Formula & Space group & Theory & Remark & Result & measured \\
\hline
beta-Ga2O3 & C2/m & DFT-PBE & of the electrons alone, at long wavelengths & refractive index (RI) 2.05; optical birefringence 0.0314 & refractive index 1.92 (at 589 nm) \\
NaIn(TeO₃)₂ & Pbca & revPBE & - & average volume per atom 16.5 Å3/atom & volume 14.96 Å³/atom (298 K, diffraction) \\
cubic GaN & - & PBE0 & - & calculated smallest direct gap 3.69 eV & band gap 3.3 eV (zincblende, 0 K) \\
corundum-type V₂O₃ & - & BLYP & - & bulk modulus B 194 GPa & bulk modulus 173.5 GPa \\
PdH & Fm3̄m & DFT (r2SCAN) & - & polycrystalline shear modulus G 37.9 GPa; Young's modulus (isotropic average) 107 GPa; orientation-averaged Poisson's ratio 0.405; C11 211 GPa; C12 176 GPa; C13 176 GPa & - \\
Lu & P63/mmc & AM05 & - & average volume per atom 27.9 Å3/atom & volume 29.69 Å³/atom (diffraction) \\
alpha-Al2O3 & R-3c & RPBE & - & εs 11.4 & static permittivity 9 (substrate ceramic, at 1 MHz) \\
zinc-blende BeS & - & r²SCANh & - & calculated smallest direct gap 6.88 eV & - \\